{"formula": "Hf3Pd4Si4 (hafnium palladium silicide)", "sg": "Immm, No. 71", "xc": "r2SCAN+SOC", "volume [Å3/atom]": 15.8}
{"formula": "GeH6Hg", "sg": "Fm-3m, No. 225", "xc": "WC", "volume [Å3/atom]": 12.1}
{"formula": "intermetallic Sc2Rh4GaAl", "sg": "P4/mmm, No. 123", "xc": "DFT (PBEsol)", "N(E) within ~0.2 eV of EF [states/eV per atom]": 0.130, "Voigt–Reuss–Hill shear modulus [GPa]": 92.34, "Hill Young's modulus EH [GPa]": 237.2, "elastic stiffness coefficient c11 [GPa]": 306.3, "elastic stiffness coefficient c12 [GPa]": 121.5, "elastic stiffness coefficient c13 [GPa]": 121.8}
{"formula": "CoB (cobalt boride)", "sg": "Pnma, No. 62", "measured": "band gap 0 eV (a metal, no gap)", "xc": "r2SCAN meta-GGA", "computed band-gap energy [eV]": 0.00}
{"formula": "ZrRuFeGe (zirconium ruthenium iron germanide)", "sg": "F-43m, No. 216", "xc": "MACE-MPA-0 (machine-learned potential)", "bulk modulus B0 [GPa]": 195}
{"formula": "Sr3Sc2HfO9 (strontium scandium hafnium oxide)", "sg": "P-3m1, No. 164", "xc": "DFT-LDA", "N(E) within ~0.4 eV of EF [states/eV per atom]": 0.727}
{"formula": "Ca2Ta2Ni11Pd", "sg": "I4/mmm", "xc": "r2SCAN meta-GGA", "N(E) within ~0.4 eV of EF [states/eV per atom]": 0.796}
{"formula": "intermetallic ScIr2Cd", "sg": "Fm-3m, No. 225", "xc": "LDA (VWN)", "N(E) within ~0.2 eV of EF [states/eV per atom]": 0.537, "average electron speed at the Fermi level [10⁵ m/s]": 5.987}
{"formula": "CSe2", "sg": "P42/mnm, No. 136", "case": "at 2 GPa", "xc": "r2SCAN meta-GGA", "remark": "doubtful", "electron effective mass [m0]": 0.78}
{"formula": "Hg4Mg4S7Se", "sg": "P3m1, No. 156", "xc": "r2SCAN meta-GGA", "electron effective mass [m0]": 0.14}
{"formula": "intermetallic BaPb5", "sg": "P6/mmm, No. 191", "xc": "r2SCAN meta-GGA", "N(E) within ~0.2 eV of EF [states/eV per atom]": 0.462}
{"formula": "BaAl2O4 (barium aluminum oxide)", "sg": "P6322, No. 182", "case": "-1.2% uniaxial strain along [0001]", "measured": "unstrained BaAl2O4 (P6322): volume 14.82 Å³/atom (diffraction)", "xc": "PET-MAD-S 1.6 (machine-learned potential)", "volume [Å3/atom]": 14.8}
{"formula": "CuGeF4", "sg": "C2/c", "xc": "PET-OMat-S (machine-learned potential)", "lowest Γ-point phonon frequency excluding acoustic modes (imaginary reported as negative) [cm^-1]": -124.3}
{"formula": "intermetallic Fe2Pt2Ni3", "sg": "Cmmm, No. 65", "case": "+1% uniaxial strain along [100]", "xc": "BEEF-vdW", "N(E) within ~0.2 eV of EF [states/eV per atom]": 1.081, "spin polarisation near the Fermi level [%]": -58.74, "max. atomic spin moment ms [Bohr magnetons]": 2.663}
{"formula": "FeO9RuSr3Zr", "sg": "P3m1, No. 156", "xc": "DFT (PBEsol)", "ΔHf [eV per atom]": -2.45}
{"formula": "O3PbSi", "sg": "Amm2, No. 38", "xc": "HSE06 hybrid DFT", "computed band-gap energy [eV]": 2.29}
{"formula": "intermetallic Mn4NiAl5", "sg": "P4/mmm, No. 123", "case": "-1% biaxial strain in the (100) plane", "measured": "unstrained Ni0.2Mn0.8Al (alloy, Pm-3m): saturation moment per atom 0.62 μB (4 K, vibrating sample magnetometry)", "xc": "DFT (PBEsol)", "magnetization M [μB per atom]": 0.86}
{"formula": "TiSi2O6", "sg": "C2", "case": "+3.6% shear strain between [001] and [010]", "xc": "HSE06 hybrid DFT", "computed minimum direct energy gap [eV]": 6.157}
{"formula": "Gd2Mn2O7", "sg": "C2/m", "xc": "PBEsol+DMFT", "remark": "4f levels left out", "computed band-gap energy [eV]": 0.00}
{"formula": "intermetallic Ta3Ti3WIr5", "sg": "Cmm2, No. 35", "case": "at 10 GPa", "xc": "r2SCAN+rVV10+SOC", "computed band-gap energy [eV]": 0.00}
{"formula": "intermetallic Nb2CuAl3", "sg": "R-3m, No. 166", "xc": "DFT (PBEsol)", "Voigt–Reuss–Hill shear modulus [GPa]": 120.4, "Hill Young's modulus EH [GPa]": 289.2, "elastic stiffness coefficient c11 [GPa]": 315.6, "elastic stiffness coefficient c12 [GPa]": 70.31, "elastic stiffness coefficient c13 [GPa]": 85.19, "elastic stiffness coefficient c33 [GPa]": 341.3}
{"formula": "LaMn2GeSi", "sg": "I4mm", "xc": "AM05", "N(E) within ~0.2 eV of EF [states/eV per atom]": 0.634, "spin polarisation near the Fermi level [%]": -10.90, "max. atomic spin moment ms [Bohr magnetons]": 1.829}
{"formula": "Pt2MnGa", "sg": "Fm-3m", "xc": "DFT (PBEsol)", "computed band-gap energy [eV]": 0.00}
{"formula": "GeAsS3", "sg": "C2/m", "xc": "DFT-LDA", "electron effective mass [m0]": 0.45}
{"formula": "C4CoN4Se4Zn", "sg": "I-4, No. 82", "xc": "HISS", "magnetization M [μB per atom]": 0.21}
{"formula": "BaCaAl4O8 (barium calcium aluminum oxide)", "sg": "Pm, No. 6", "xc": "r2SCAN meta-GGA", "computed band-gap energy [eV]": 4.75}
{"formula": "Mg3Hg2Se5", "sg": "I-4m2", "case": "+1.5% biaxial strain in the (001) plane, other dimensions held", "xc": "r2SCAN meta-GGA", "computed minimum direct energy gap [eV]": 0.922}
{"formula": "RbNbO3 (rubidium niobium oxide)", "sg": "R3m, No. 160", "xc": "HSE06 hybrid DFT", "computed minimum direct energy gap [eV]": 5.111}
{"formula": "Mg2LaZnSb3", "sg": "P63/mmc", "xc": "HSE06 hybrid DFT", "computed band-gap energy [eV]": 0.77}
{"formula": "PbSe (lead selenide)", "sg": "Amm2, No. 38", "case": "on the lattice of PbS", "xc": "DFT-LDA", "N(E) within ~0.2 eV of EF [states/eV per atom]": 0.060}
{"formula": "ScIrRh2", "sg": "P4/mmm", "xc": "DFT-LDA", "N(E) within ~0.2 eV of EF [states/eV per atom]": 0.925, "average electron speed at the Fermi level [10⁵ m/s]": 4.148}
{"formula": "Ga4Bi3N (gallium bismuth nitride)", "sg": "Pm-3m, No. 221", "xc": "DFT (PBEsol)", "ΔHf [eV per atom]": 0.62}